Calculated properties

Formula	Symmetry	Case	Theory	Remark	Result	measured
Ge2SbTe4(110) slab	C2/m	3.9 Å thick layer	PET-OMat-S (machine-learned potential)	-	γ_surf 0.16 J m⁻²	-
CsKTl2Se4	I422	-	GGA-PBEsol	-	bulk modulus B_0 20 GPa	-
Ca6Sb5P	P31m	-	DFT-LDA	-	D(E) averaged from about 0.4 eV below to about 0.4 eV above E_F 0.185 states/eV per atom; formation energy referenced to the P-62m phases of CaP and CaSb 29.41 meV/atom	-
SnSeTe(100) slab	C2/m	11.6 Å thick layer	GGA-PBEsol	-	D(E) averaged from about 0.2 eV below to about 0.2 eV above E_F 0.293 states/eV per atom	-
HfNb4N5(100) slab	I4/m	10.5 Å thick layer	EV93	-	D(E) averaged from about 0.2 eV below to about 0.2 eV above E_F 0.384 states/eV per atom	-
CaLa2Se4	P2/m	neutral Ca vacancy defect, simulation box of 28 atoms	GGA-PBEsol	-	calculated widest DOS gap near the Fermi level E_F 1.428 eV; calculated ε(lowest unoccupied) − ε(highest occupied) 0.000 eV	-
Sc2TeS	P63/mmc	neutral S vacancy defect, 32-atom cell, chemical potentials of the pure elements	r2SCAN+rVV10	-	defect formation enthalpy ΔH_f 5.42 eV	-
La2IrAu3Al4	P-4m2	neutral Ir-on-La antisite, simulation box of 30 atoms	r2SCAN meta-GGA	-	D(E) averaged from about 0.4 eV below to about 0.4 eV above E_F 0.511 states/eV per atom	-
K2PbSn2Se4	C2/m	-	mBEEF	-	V/N 31.8 Å³ per atom	-
Ga3Al2BAs6	P3m1	Ge-on-Al substitution (site 1 of 2), site fraction 1/6	GGA-PBEsol	doubtful	net spin magnetization integrated over the cell 0.353 μ_B; largest atomic spin magnetic moment 0.039 μ_B	-
NbW3S7Te	P3m1	P-on-S substitution (site 4 of 7), site fraction 1/21	DFT-LDA	-	D(E) averaged from about 0.4 eV below to about 0.4 eV above E_F 0.322 states/eV per atom	-
MoRu5Co	P3m1	-	r2SCAN meta-GGA	doubtful	formation energy 0.10 eV per atom	-
Cs2PdI2Cl4(100) slab	I4/mmm	4.0 Å thick layer	r2SCAN meta-GGA	-	ionization potential 6.41 eV	-
Cu2SnCl6	R3	sheet, 2-layer	r2SCAN+rVV10	doubtful	electron affinity χ 4.83 eV	-
MgHgZn2Te4	I-42m	-	PBE0	-	calculated energy gap 2.35 eV	-
YbIn	Pm-3m	-	PET-OMat-S (machine-learned potential)	-	V/N 25.6 Å³ per atom	volume 27.60 Å³/atom (diffraction)
TaMn2Ge	Fm-3m	-	r2SCAN meta-GGA	-	D(E) averaged from about 0.2 eV below to about 0.2 eV above E_F 0.343 states/eV per atom; average v_F 3.924 10⁵ m/s; spin polarization near the Fermi level -2.58 %; largest atomic spin magnetic moment 3.196 μ_B	-
NbPt6Ni2(001) slab	C2/m	11.5 Å thick layer	WC	-	D(E) averaged from about 0.2 eV below to about 0.2 eV above E_F 1.161 states/eV per atom	-
SrNi2Ga2(101) slab	I4/mmm	11.5 Å thick layer	r2SCAN meta-GGA	-	average nearest-neighbor distance 2.451 Å; distance between the top and bottom atomic planes of the slab 10.44 Å; min. internuclear distance 2.272 Å	-
TaNb3Au8	Immm	-	PET-OMat-S (machine-learned potential)	-	formation energy -0.14 eV per atom	-
Hf2TiGa2	P4/mbm	Li-on-Ga substitution, site fraction 1/12	SevenNet-l3i5 (machine-learned potential)	-	substitution energy 2.06 eV	-
Ca4NiO6	R-3c	Se-on-O substitution, site fraction 1/24	DD-RSH-CAM	-	calculated widest DOS gap near the Fermi level E_F 2.543 eV; calculated ε(lowest unoccupied) − ε(highest occupied) 2.543 eV; net spin magnetization integrated over the cell 2 μ_B; largest atomic spin magnetic moment 1.345 μ_B	-
MgIn9Ga2	P4/mmm	Zn-on-Ga substitution, site fraction 1/4	PET-OMAD-S (machine-learned potential)	-	substitution energy 0.21 eV	-
anti-ReO3-type Na3N	-	C-on-N substitution, site fraction 1/8	r2SCAN meta-GGA	-	lattice parameter a 4.737 Å; avg. dopant–NN distance (6 neighbors) 2.439 Å; relative change in volume per atom 1.768 %	-
Ba2PI	R-3m	(11-20) surface, 4.7 Å film	r2SCAN meta-GGA	-	electron affinity χ 1.35 eV	-
Ag2Au3Sn	C2	-	PET-OMat-S (machine-learned potential)	-	formation energy -0.08 eV per atom	-
Ag2MnCr2S6(010) slab	C2/m	5.1 Å thick layer	PBEsol+SOC	-	magnetic moment 0.59 Bohr magnetons per atom	-
wurtzite GaN	P63mc	Sb substituting for Ga, 1 in 18	r2SCAN+rVV10	-	substitution energy 4.94 eV	-
Sr2CaPd4In3	P-4m2	neutral In vacancy (5-fold site), 30-atom cell	OFR2	-	D(E) averaged from about 0.4 eV below to about 0.4 eV above E_F 0.519 states/eV per atom	-
Ag2Zn2AlGaSe6	P1	-	PET-OMAD-S (machine-learned potential)	-	Voigt–Reuss–Hill shear modulus 21.40 GPa; Hill Young's modulus E_H 57.29 GPa; highest Gamma-point phonon wavenumber of the calculated cell 370.7 cm-1; formation energy referenced to the Cm phases of AgZnGaSe3 and AgZnAlSe3 0.288 meV/atom; Voigt-Reuss-Hill Poisson ratio ν_VRH 0.339; polycrystalline longitudinal sound velocity 4.039 km/s	-
Mg3Ir2RhGa3(10-10) slab	P-62m	18.8 Å thick layer	DFT-LDA	doubtful: it includes the strain energy of another functional's geometry	γ_surf 1.91 J m⁻²	-
FeIr6Pt	P4/mmm	neutral Ir vacancy defect (next to 2 Fe, 8 Ir and 2 Pt), simulation box of 32 atoms	GGA-PBEsol	doubtful	net spin magnetization integrated over the cell 7.537 μ_B	-